First-principles data

formula  symmetry  system  theory  remark  highest optical phonon frequency at Γ [cm^-1]  experiment
scandium cobalt aluminum germanide Sc3CoAl3Ge2  P-62m, no. 189  under biaxial strain of +1.5% in the (10-10) plane  SevenNet-l3i5 (machine-learned potential)  without LO-TO splitting  380  -
cubic titanium trialuminide  -  -  EAM (force field)  without LO-TO splitting  390  -
ZnMoO4  I41/a  at 4 GPa  PBEsol  without LO-TO splitting  849  ZnMoO4 (P2/c) at ambient pressure: highest zone-centre phonon 878 cm⁻¹ (powder, FT-Raman)
HfPtNiZn  F-43m  +2% biaxial strain in the (111) plane, other dimensions held  PBEsol  without LO-TO splitting  166  -
ZnTa2O6 (zinc tantalate)  C2/m, no. 12  -  MACE-MPA-0 (machine-learned potential)  without LO-TO splitting  849  -
ordered GaAs0.5Sb0.5  P3m1, no. 156  +2.4% strain along [11-20], no Poisson relaxation  MACE-MPA-0 (machine-learned potential)  without LO-TO splitting  227  -
TaRu4CN4  P3m1, no. 156  -  SevenNet-0 (machine-learned potential)  without LO-TO splitting  720  -
BaCu2GeS3Se  P1, no. 1  -  PBEsol  without LO-TO splitting  380  -
Li2PbGeS4  I-42m, no. 121  uniaxial strain ε = +1.2% along [001]  PBEsol  without LO-TO splitting  394  -
tantalum nickel silicide TaNiSi  F-43m, no. 216  pressure: 20 GPa  HSE06  without LO-TO splitting  362  -
GaAlB2P4  Pm  -  PBEsol  without LO-TO splitting  715  -
ZrIrNiSi2  I-4m2  -  PBEsol  without LO-TO splitting  544  -
NaSr2AsO  P4/mmm, no. 123  -  PBEsol  doubtful: two programs disagree under PBEsol; without LO-TO splitting  391  -
barium magnesium arsenide Ba2MgAs2  Cmc2_1, no. 36  -  PBEsol  without LO-TO splitting  253  -
Zr2Cd3 intermetallic  P4/nmm, no. 129  -  r2SCAN  without LO-TO splitting  193  -
BaSrH3Cl  C2/m, no. 12  -  PET-OMat-S (machine-learned potential)  without LO-TO splitting  1003  -